At the r2SCAN level, the (11-20) surface of Rb2KAs (P63/mmc) (14.6 Å film) shows a surface energy of 0.29 J/m2. At the PBEsol level, tetragonal CdSiN2 (I-42d, no. 122) shows a formation energy of -0.66 eV/atom. At the r2SCAN level, the (10-10) surface of CrRh2 (P63/mmc) (4.6 Å film) (remark: doubtful) shows a density of states within about 0.2 eV of the Fermi level of 1.188 states/eV per atom, a spin polarisation near the Fermi level of 6.27 % and a largest spin moment on one atom of 3.208 μB. At the PBEsol level, the trigonal MgBeZnTe3(11-20) surface (P3m1, no. 156) (8.5 Å film) shows an electron affinity of 3.31 eV. At the HSE12 level, hexagonal VRh3 (P6_3/mmc, no. 194) shows a calculated band gap of 0.00 eV. According to PBEsol, the cubic CaF2(311) surface (Fm-3m, no. 225) (9.8 Å film) has an ionization potential of 7.47 eV. Experimentally, CaF2 (Fm-3m) has an ionisation energy of 11.96 eV (printed as work function, Fermi energy plus half the gap). At the r2SCAN level, orthorhombic IrNi2Pd3 (Amm2, no. 38) shows a density of 12.74 g/cm³, a mean distance to the nearest neighbour of 2.564 Å, a lattice constant a of 4.413 Å, a lattice constant b of 2.710 Å, a lattice constant c of 13.71 Å and a mean distance from Ni to its 12 nearest neighbours of 2.651 Å. According to mBEEF, an iron atom occupying a vanadium lattice site (next to 2 Al, 6 Cr and 6 V) in orthorhombic V6Cr5Al (Immm, no. 71) (8.33% Fe) has a density of states within about 0.4 eV of the Fermi level of 0.775 states/eV per atom. According to mBJ, a neutral O vacancy (site 3 of 3) in CdZn5O6 (P31m) (36-atom cell) has a calculated widest gap near the Fermi level of 2.495 eV and a calculated gap between filled and empty levels of 2.495 eV. At the HSE06 level, a neutral nitrogen vacancy (site 3 of 7) in monoclinic Sc4Al3N7 (Cm, no. 8) (42-atom cell, from the pure elements) (remark: doubtful: it includes the strain energy of another functional's geometry) shows a formation energy of 4.03 eV. At the HSE06 level, the rhombohedral HgIn4As4Se(11-20) surface (R3m, no. 160) (8.6 Å film) shows a calculated smallest direct gap of 1.508 eV. At the optPBE-vdW level, the orthorhombic RuN2(001) surface (Pnnm, no. 58) (5.3 Å film) shows a work function of 4.12 eV. According to PBEsol, a mercury atom occupying a silver lattice site in orthorhombic Ag2BiAlS4 (Pmn2_1, no. 31) (1 in 8) has a calculated widest gap near the Fermi level of 0.797 eV and a calculated gap between filled and empty levels of 0.000 eV. According to PET-MAD-S 1.6 (machine-learned potential), a neutral selenium-on-palladium antisite defect in trigonal PdBiSe (P3m1, no. 156) (27-atom cell, from the pure elements) has a formation energy of 0.68 eV. According to PBEsol, the (010) surface of Hg2Zn2S3Se (Cm) (4.0 Å film) has a surface energy of 0.24 J/m2. According to HSE06, hexagonal CaZnSi (P6_3/mmc, no. 194) has a density of states within about 0.4 eV of the Fermi level of 0.182 states/eV per atom. According to PBEsol, LiLaAg2P2 (P-3m1) (remark: without LO-TO splitting) has a highest zone-center phonon of 333 cm-1. At the GW (G0W0 from PBEsol) level, a calcium atom occupying a strontium lattice site in tetragonal Sr2SnO4 (P4_2/ncm, no. 138) (1 in 8) shows a calculated widest gap near the Fermi level of 4.646 eV and a calculated gap between filled and empty levels of 4.646 eV. Experiment gives undoped Sr2SnO4 (Cmce) an optical gap of 4.6 eV (roughly, at an unstated temperature, by optical absorption). At the MGGAC level, Te substituting for I (3-fold site) in EuI2 (Pbca) (1 in 16) shows a net spin moment of the cell of 55 μB and a largest spin moment on one atom of 6.610 μB. According to r2SCAN, the cubic Ca2Rh(111) surface (Fm-3m, no. 225) (15.7 Å film) has a mean distance to the nearest neighbour of 2.972 Å, a distance between the film's outermost nuclei of 14.05 Å and a shortest distance between two atoms of 2.955 Å. According to r2SCAN, an iodine atom occupying a selenium lattice site (next to 4 Hg) in trigonal Hg3Zn5S5Se3 (P3m1, no. 156) (1 in 9) (remark: doubtful: the moment doesn't fit the electron count, so bands are partly filled on this k-mesh) has a net spin moment of the cell of 0.556 μB and a largest spin moment on one atom of 0.030 μB. At the LDA level, a lanthanum atom occupying a calcium lattice site in tetragonal Ca2RuIr3Si4 (P-4m2, no. 115) (1 in 8) shows a density of states within about 0.4 eV of the Fermi level of 0.465 states/eV per atom. According to PBEsol, a neutral silicon vacancy (site 5 of 5) in orthorhombic SnSi5C4Ge2 (Pmm2, no. 25) (48-atom cell) has a density of states within about 0.4 eV of the Fermi level of 0.107 states/eV per atom. At the LDA level, a neutral Ni interstitial in Ni2Cu4Al9 (P-3m1) (45-atom cell) shows a density of states within about 0.4 eV of the Fermi level of 0.237 states/eV per atom.